Computed values

## tetragonal HfTiRuCu (P4mm)
GGA-PBE results
calculated band gap: 0.00 eV

## BaCaAl4Ga4 (Cmmm)
GGA-PBEsol results
density of states N(E) averaged over approximately E_F ± 0.4 eV: 0.310 states/eV per atom

## (11-20)-oriented ferroelectric LiNbO3 surface, 7.8 Å slab
HSE06@PBE results
E_vac − E_VBM: 8.34 eV

## CdCl2-type CoCl2 (R-3m), sheet, 2 layers
rev-vdW-DF2 results
cleavage energy: 0.24 J/m2

## rock-salt PbSe
GGA-PBE results
calculated band gap: 0.44 eV
expt.: band gap 0.26 eV (295 K, optical absorption edge)

## hexagonal SiGe (P-6m2), substitutional In on the Si site (next to 4 Ge), doped with 25% indium
HSE results
calculated HOMO-LUMO gap: 0.000 eV

## HfSSe (Cm), sheet, 2 layers
LDA results
electron affinity (EA): 5.39 eV

## (010)-oriented monoclinic Sb4Se3Te3 surface (C2/m), 8.3 Å slab
WC results
E_vac − E_VBM: 4.63 eV

## monoclinic In2GaAlP4 (Cm)
GGA-PBEsol results
mean bond length at the P site for 4-fold coordination: 2.454 angstrom

## trigonal TiSnS3Se (P3m1), neutral S-on-Sn antisite, 24-atom supercell, elemental reference states
LDA results
remark: doubtful: it includes the strain energy of another functional's geometry
energy of formation: 1.76 eV

## hexagonal BAs (P63/mmc), atomically thin sheet, 1L
HSE results
E_vac − E_VBM: 5.21 eV

## Cd6ZnS7 (R3), neutral S vacancy (site 1 of 3), 28-atom cell
PBEsol0 results
calculated widest DOS gap near the Fermi level E_F: 3.587 eV
calculated HOMO-LUMO gap: 3.587 eV

## GeSi5 (C2/m)
GFN1-xTB (tight binding) results
bulk elastic modulus: 83 GPa

## Ag2AlGaSe2Te2 (C2)
HSE results
calculated band gap: 1.62 eV

## monoclinic GaAl2N3 (Cm), neutral missing Ga atom (site 2 of 2), 36-atom host supercell
GGA-PBE results
total spin magnetic moment of the cell: 3 μ_B
maximum local spin moment: 0.425 μ_B

## trigonal TiCrS2 (P-3m1)
GGA-PBE results
lattice constant a: 3.390 angstrom
c-axis length: 5.952 angstrom
ρ: 4.596 g/cm^3
average nearest-neighbor distance ⟨d_NN⟩: 2.444 angstrom
shortest nearest-neighbor distance: 2.429 angstrom

## IrCo2 (P-3m1), neutral H interstitial, 27-atom cell, Ir-rich
MACE-MPA-0 (machine-learned potential) results
remark: not the ground state
energy of formation: -0.17 eV

## (110)-oriented L10 FePt surface (P4/mmm), 7.6 Å slab
GGA-PBEsol results
magnetic moment per atom: 1.68 Bohr magnetons per atom

## monoclinic Li2CO3 (C2/m)
MACE-MPA-0 (machine-learned potential) results
enthalpy of formation: -1.95 eV/atom
expt.: Li2CO3 (C2/c): formation enthalpy -290.1 kcal/mol

## HfTiO4 (Pmn21), (100) surface, 7.8 Å film
GGA-PBEsol results
electron affinity (EA): 3.51 eV

## (100)-oriented orthorhombic SnGeO4 surface (Cmmm), 9.7 Å slab
GGA-PBEsol results
γ_surf: 1.24 J/m2

## monoclinic Hf3Zr2N5 (C2/m), substitutional Ti on the Hf site (site 2 of 2), 1 out of 9
GGA-PBEsol results
density of states N(E) averaged over approximately E_F ± 0.4 eV: 0.321 states/eV per atom

## (110)-oriented thortveitite-type Sc2Si2O7 surface, 5.1 Å slab
MACE-MPA-0+D3(BJ) (machine-learned potential) results
γ_surf: 1.20 J/m2

## Ta2O5 (Cmmm), (010) surface, 6.5 Å film
GGA-PBEsol results
average nearest-neighbor distance ⟨d_NN⟩: 1.926 angstrom
geometric slab thickness excluding atomic radii: 4.527 angstrom
shortest nearest-neighbor distance: 1.879 angstrom

## L10 PtZn (P4/mmm), (110) surface, 12.2 Å film
GGA-PBE results
work function φ: 4.69 eV

## rhombohedral Zn3TeO6 (R3)
r²SCAN results
lattice constant a: 5.190 angstrom
c-axis length: 13.79 angstrom

## WMo3S4Te4 (P3m1), Sb substituting for Te (site 1 of 4), 1 in 12
GGA-PBE results
remark: doubtful: it includes the strain energy of another functional's geometry
substitutional energy: 0.98 eV

## (0001)-oriented rhombohedral Ti3N2 surface (R-3c), 4.8 Å slab
r²SCAN results
average nearest-neighbor distance ⟨d_NN⟩: 1.943 angstrom
geometric slab thickness excluding atomic radii: 4.089 angstrom
shortest nearest-neighbor distance: 1.922 angstrom

## orthorhombic BN (Fmm2), atomically thin sheet, layer count 4
rev-vdW-DF2 results
E_vac − E_VBM: 5.86 eV

## tetragonal Li2Pd4BiAsO8 (P4mm)
GGA-PBE results
m_e*: 0.51 m_0

## In (I4/mmm), (100) surface, 6.7 Å film
rev-vdW-DF2 results
remark: doubtful
density of states N(E) averaged over approximately E_F ± 0.2 eV: 0.554 states/eV per atom

## rhombohedral CsNaF2 (R-3m)
GGA-PBEsol results
remark: without LO-TO splitting
highest-frequency Γ mode without LO–TO splitting: 265 cm⁻¹